Calculated properties

rhombohedral W3P2N in R32, No. 155 was studied in PET-MAD-S 1.6 (machine-learned potential), where its cell volume per atom equals 13.0 Å³ per atom. Within PET-OMat-S (machine-learned potential), monoclinic Hf2Ni2Zn3 in C2/m, No. 12 is found to have a cell volume per atom of 15.3 Å³ per atom. Within DFT-PBEsol, monoclinic Ir2Sb2TeS in P21, No. 4 is found to have a cell volume per atom of 20.2 Å³ per atom. CaCu2Zn2 in I4/mmm was studied in SevenNet-0 (machine-learned potential), where its cell volume per atom equals 17.9 Å³ per atom. Ba2LaRhO6 in Fm-3m was studied in MACE-MPA-0 (machine-learned potential), where its cell volume per atom equals 16.2 Å³ per atom. Within PET-OMat-S (machine-learned potential), orthorhombic HfRhSi in Pnma, No. 62 is found to have a cell volume per atom of 15.9 Å³ per atom. tetragonal TiAg8 in I4/mmm, No. 139 was studied in DFT-PBEsol, where its cell volume per atom equals 16.7 Å³ per atom. monoclinic BaCaAl4O8 in Pm, No. 6 was studied in DFT-PBEsol, where its cell volume per atom equals 11.3 Å³ per atom. Within DFT-HSE06, tetragonal HfTi3Mo4N4 in I4mm, No. 107 is found to have a cell volume per atom of 12.0 Å³ per atom. Within PET-OMat-S (machine-learned potential), tetragonal Ti5Te4 in I4/m, No. 87 is found to have a cell volume per atom of 21.8 Å³ per atom. Experimentally, it has a volume of 21.65 Å³/atom (diffraction). Within DFT-PBEsol, tetragonal W2CoNi4Cu in P4/mmm, No. 123 is found to have a cell volume per atom of 11.7 Å³ per atom. orthorhombic V2Cr2Al5 in Immm, No. 71 was studied in DFT-PBEsol, where its cell volume per atom equals 13.8 Å³ per atom.